Simulation summary

Q: What does HSE06 hybrid DFT give for RuAl5 (P-3m1)?
A: The ΔHf is -0.21 eV per atom.

Q: What does mBEEF give for InAl3NSb3 (R3m)?
A: The ΔHf is -0.17 eV per atom.

Task: estimate the OFR2 result for LuZrZn6 (P-6m2) (remark: doubtful: it includes the strain energy of another functional's geometry).
Answer: ΔHf -0.29 eV per atom

Q: What does GAM give for KAg3ZrSe4 (P-43m)?
A: The ΔHf is -0.60 eV per atom.

Task: estimate the DFT (PBEsol) result for Si6GeCSn4 (C2).
Answer: ΔHf 0.28 eV per atom

Task: estimate the PET-MAD-S 1.6 (machine-learned potential) result for CsKSb2STe2Se (P1).
Answer: ΔHf -0.74 eV per atom

Q: What does HSE06 hybrid DFT give for Au3Pd (P6_3/mmc)?
A: The ΔHf is -0.10 eV per atom.
Experimentally, Au3Pd (alloy, Fm-3m) has a formation enthalpy of -32 kJ/mol (298 K, direct reaction calorimetry).

Task: estimate the DFT (PBEsol) result for InGaNAs (Pm).
Answer: ΔHf 0.04 eV per atom